Computed values

* BiScO4 in Cmmm: DFT-LDA average volume per atom 12.5 Å³ per atom
* InBPSb in P3m1: PET-OMAD-S (machine-learned potential) average volume per atom 21.4 Å³ per atom
* Ti2Se3 in R-3c: MACE-MPA-0 (machine-learned potential) average volume per atom 20.9 Å³ per atom
* Al3Y9S2O in P-3m1: SevenNet-0 (machine-learned potential) average volume per atom 25.6 Å³ per atom
* ZrTaW4 in P63mc: vdW-DF-cx average volume per atom 17.6 Å³ per atom
* Zn2CaTeO6 in R3: HSE06 hybrid DFT average volume per atom 11.9 Å³ per atom
* BiAlBa2O6 in Fm-3m: BLYP+D3(BJ) average volume per atom 14.1 Å³ per atom
* Re2NiO8 in P-3m1: r2SCAN+rVV10 average volume per atom 15.0 Å³ per atom
* Ta2Hf3S6Se4 in Cm: r2SCAN+D3(BJ) average volume per atom 22.2 Å³ per atom
* AgKSe in P4/nmm: DFT-LDA average volume per atom 23.6 Å³ per atom [measured: volume 25.84 Å³/atom (diffraction)]
* Al6Ga4PdAgLi6 in P-62m: PET-MAD-S 1.6 (machine-learned potential) average volume per atom 15.7 Å³ per atom
* Rh2YAs2 in P4/nmm: GGA-PBEsol average volume per atom 17.3 Å³ per atom
* GaZn2AuCa in Fmm2: r2SCAN+SOC average volume per atom 19.4 Å³ per atom
* CuCaSrN in Cmcm: CAM-B3LYP average volume per atom 21.8 Å³ per atom
* Ta4InSnC2 in Amm2: SevenNet-l3i5 (machine-learned potential) average volume per atom 16.0 Å³ per atom
* Ba2MgF6 in I4/mmm: HSE06 hybrid DFT average volume per atom 15.1 Å³ per atom
* PdIr2Y4 in R-3m: PET-MAD-S 1.6 (machine-learned potential) average volume per atom 22.8 Å³ per atom
* IrCoLa in Imma: GGA-PBEsol average volume per atom 17.0 Å³ per atom
* Ga3V5 in I-4m2: PET-OMAD-S (machine-learned potential) average volume per atom 13.4 Å³ per atom
* CoAlMn2C4 in C2: HSE06 hybrid DFT (remark: doubtful) average volume per atom 11.3 Å³ per atom
* Pd8Co in I4/mmm: PET-OMat-S (machine-learned potential) average volume per atom 14.9 Å³ per atom
* ScKSe2 in R3m: PET-MAD-S 1.6 (machine-learned potential) average volume per atom 26.3 Å³ per atom
* SnNi2Pu2 in P4/mbm: r2SCAN meta-GGA (remark: not the ground state) average volume per atom 20.1 Å³ per atom
* Sn4Ge4Se7S in P1: rev-vdW-DF2 average volume per atom 25.1 Å³ per atom
* BiSn4Te5 in I4/m: r2SCAN meta-GGA average volume per atom 32.6 Å³ per atom
* SnSe in Cc: r2SCAN+rVV10 average volume per atom 27.2 Å³ per atom [measured: SnSe (Fm-3m): volume 27.27 Å³/atom (diffraction)]
* SnGe2SiS8 in P-4: r2SCAN meta-GGA average volume per atom 24.7 Å³ per atom
* ZnSc3S in Cmcm: GGA-PBEsol average volume per atom 19.4 Å³ per atom
* B5N4P in I-4: HSE06 hybrid DFT average volume per atom 6.9 Å³ per atom
* YSc4Ir5 in P4/mmm: r2SCAN meta-GGA average volume per atom 17.2 Å³ per atom
* V5InB2 in Immm: vdW-DF2 average volume per atom 13.7 Å³ per atom
* In2Se in P2_1/m: r2SCAN meta-GGA average volume per atom 26.8 Å³ per atom